{"compound": "tetragonal Al14 Ca12 O33", "space_group": "I-4", "method": "optB88-vdW", "lattice constant a [Å]": 12.048, "lattice constant c [Å]": 11.945}
{"compound": "powellite (CaMoO4)", "method": "MS2", "lattice constant a [Å]": 5.227, "lattice constant c [Å]": 11.385, "experimental value": "a = 5.23, c = 11.44 Å"}
{"compound": "α-Sr3(PO4)2", "method": "rVV10", "energy of formation [eV/atom]": -3.04, "experimental value": "formation enthalpy -3.293 eV/atom (298 K)"}
{"compound": "braunite Mn7SiO12", "method": "PBE", "spin moment of Mn [μB]": 3.88}
{"compound": "orthorhombic Bi1 Mg2 O6 V1", "space_group": "Pnma", "method": "B3LYP", "calculated band gap [eV]": 5.07}
{"compound": "A15 Nb3Au", "method": "BEEF-vdW", "energy of formation [eV/atom]": -0.05}
{"compound": "monoclinic P2 S6 Zn2", "space_group": "C2/m", "system": "based on the r²SCAN-rVV10 crystal structure", "method": "HSE06", "calculated least direct gap [eV]": 3.57}
{"compound": "chalcopyrite ZnSnAs2", "method": "B3LYP", "elastic constant C33 [GPa]": 84.7, "elastic constant C44 [GPa]": 43.5, "elastic constant C66 [GPa]": 42.9}
{"compound": "orthorhombic Mn1 O4 S1", "space_group": "Cmcm", "method": "HSE06", "spin moment of Mn [μB]": 4.24, "experimental value": "ordered moment 4.8 μB (for Mn, 4.2 K, neutron powder diffraction)"}
{"compound": "chalcopyrite CuGaS2", "space_group": "I-42d", "method": "PBE", "highest phonon at Γ with LO-TO splitting [cm⁻¹]": 365}
{"compound": "rock-salt ThN", "space_group": "Fm-3m", "method": "vdW-DF-cx", "volume [Å³/atom]": 17.0, "experimental value": "volume 17.01 Å³/atom (diffraction)"}
{"compound": "ferberite (FeWO4)", "space_group": "P2/c", "method": "B3LYP", "calculated least direct gap [eV]": 2.77}
{"compound": "ThOS", "space_group": "P4/nmm", "method": "optB88-vdW", "energy of formation [eV/atom]": -3.30}
{"compound": "tetragonal Bi2 O2 Se1", "space_group": "I4/mmm", "method": "vdW-DF2", "lattice constant a [Å]": 4.029, "lattice constant c [Å]": 12.853, "experimental value": "a = 3.88, c = 12.16 Å (tetragonal layered)"}
{"compound": "RuB2-type OsB2", "method": "revPBE+D3", "bulk modulus [GPa]": 334, "experimental value": "bulk modulus 343 GPa (equation of state)"}
{"compound": "cubic Bi1 Cl6 Cs2 Na1", "space_group": "Fm-3m", "method": "HSEsol", "energy of formation [eV/atom]": -1.73}
{"compound": "D024 TiPd3", "method": "r2SCAN-L", "volume [Å³/atom]": 15.0, "experimental value": "TiPd3 (Pm-3m): volume 13.94 Å³/atom (diffraction)"}
{"compound": "monoclinic In1 K1 S2", "space_group": "C2/c", "method": "HSE06", "lattice constant a [Å]": 11.115, "lattice constant b [Å]": 11.113, "lattice constant c [Å]": 15.144, "cell angle β [degrees]": 100.92}
{"compound": "hexagonal HfB2", "method": "r2SCAN+D3", "bulk modulus [GPa]": 262, "experimental value": "bulk modulus 282 GPa (powder, radial X-ray diffraction under pressure)"}
{"compound": "CeN", "space_group": "Fm-3m", "method": "vdW-DF-cx", "net moment [μB/atom]": 0.00}
{"compound": "cubic Al2 Mn3 O12 Si3", "space_group": "Ia-3d", "method": "revPBE", "lattice constant a [Å]": 11.812, "experimental value": "a = 11.621 Å (garnet, 298 K, X-ray diffraction)"}
{"compound": "orthorhombic Br1 In1", "space_group": "Cmcm", "method": "BEEF-vdW", "calculated band gap [eV]": 1.81, "experimental value": "band gap 2.13 eV (single crystal, 2 K, wavelength-modulated absorption)"}
{"compound": "chalcopyrite CdSnP2", "space_group": "I-42d", "method": "HSE06+D3", "lattice constant a [Å]": 5.856, "lattice constant c [Å]": 11.427, "experimental value": "a = 5.9, c = 11.513 Å (X-ray diffraction)"}
{"compound": "rock-salt LaTe", "space_group": "Fm-3m", "method": "r2SCAN+rVV10, corrected for spin-orbit coupling", "energy of formation [eV/atom]": -1.84, "experimental value": "formation enthalpy -1.447 eV/atom (298 K, Knudsen effusion mass spectrometry)"}
{"compound": "ilmenite FeTiO3", "method": "vdW-DF2", "energy of formation [eV/atom]": -2.53, "experimental value": "formation enthalpy -1232 kJ/mol, or -2.5538 eV/atom (ilmenite, 298 K)"}
{"compound": "rhombohedral B6 Cl1 K3 O10", "space_group": "R3m", "system": "r2SCAN-optimized structure", "method": "HSE06", "calculated least direct gap [eV]": 6.93}
{"compound": "ThSi2", "space_group": "P6/mmm", "method": "vdW-DF2", "energy of formation [eV/atom]": -0.31, "experimental value": "formation enthalpy -174.1 kJ/mol (hexagonal, 298 K)"}
{"compound": "orthorhombic bixbyite Mn2O3", "method": "BEEF-vdW", "energy of formation [eV/atom]": -1.74, "experimental value": "formation enthalpy -958 kJ/mol (orthorhombic)"}
{"compound": "hcp Y", "space_group": "P63/mmc", "method": "PBE0", "elastic constant C33 [GPa]": 102, "elastic constant C44 [GPa]": 32.2, "elastic constant C66 [GPa]": 29.4, "experimental value": "C33 76.9 GPa (295 K, measured values compiled by Hearmon), C44 24.3 GPa (single crystal), C66 24.7 GPa"}
{"compound": "monoclinic Bi1 Cs1 Ge1 S4", "space_group": "P21/c", "method": "MS2", "energy of formation [eV/atom]": -0.74}
{"compound": "chalcopyrite ZnGeAs2", "method": "vdW-DF2", "volume [Å³/atom]": 25.8, "experimental value": "volume 22.40 Å³/atom (diffraction)"}
{"compound": "monoclinic Ni1 P1 S3", "space_group": "C2/m", "method": "optB86b-vdW", "calculated band gap [eV]": 0.50, "experimental value": "optical gap 1.8 eV (roughly, the onset of absorption above weak d–d peaks, between 10 and 400 K, by spectroscopic ellipsometry, on a single crystal)"}